Calculated properties

HSE06+D3(BJ) predicts that Zr2SnPtSe8 (P3m1) has a computed band gap of 0.57 eV.
r2SCAN+D3(BJ) predicts that BO2SeY (No. 36) has a computed band gap of 2.73 eV. Experiment gives BO2SeY (Cmc21) a band gap of 3.45 eV (optical).
r²SCAN gives cubic perovskite F3RbZn a computed band gap of 4.66 eV.
evGW0@PBEsol gives CdCl6Na2Pb (No. 146) (uniaxial strain ∥ [1-100]: +1%) a computed band gap of 5.56 eV.
r2SCAN+D3(BJ)-ATM gives gahnite (Al2O4Zn) (-3% biaxial strain parallel to (110), zero out-of-plane strain) a computed band gap of 5.15 eV.
evGW0@r2SCAN predicts that Ba2O7Sb2 (No. 74) has a computed band gap of 3.37 eV.
HSE12+SOC predicts that CuH2K (No. 122) has a computed band gap of 3.80 eV.
SCAN gives Ga2Pt3Zn (No. 123) a computed band gap of 0.00 eV.
HSE06 predicts that stannite Cu2HgSiTe4 (uniaxial strain ∥ [100]: +0.8%) has a computed band gap of 0.81 eV.
revPBE0 gives ordered Ga0.75Al0.25N (No. 160) a computed band gap of 4.17 eV. As measured, Ga0.75Al0.25N (alloy, P63mc) has a band gap of 3.95 eV (film, 106 nm, 300 K, spectroscopic ellipsometry).
HSE06 gives CuIn4P4Se (R3m) a computed band gap of 0.00 eV.
HSE06 predicts that Ir2Mg4Sc3Y (No. 38) (-2.25% biaxial strain parallel to (010), zero out-of-plane strain) has a computed band gap of 0.00 eV.
r2SCANh gives Ca5VO6 (C2/m) (+2% uniaxial strain along [010]) (remark: not the ground state) a computed band gap of 2.44 eV.
r²SCAN gives Pb7Se8Sn (No. 123) (at the lattice parameters of Pb7SnS8) a computed band gap of 0.00 eV.
HISS predicts that H2SeTeY2 (No. 187) has a computed band gap of 2.65 eV.
DD-r2SCANH predicts that F6PTl (No. 166) (+1.6% (0001) biaxial strain) has a computed band gap of 9.80 eV.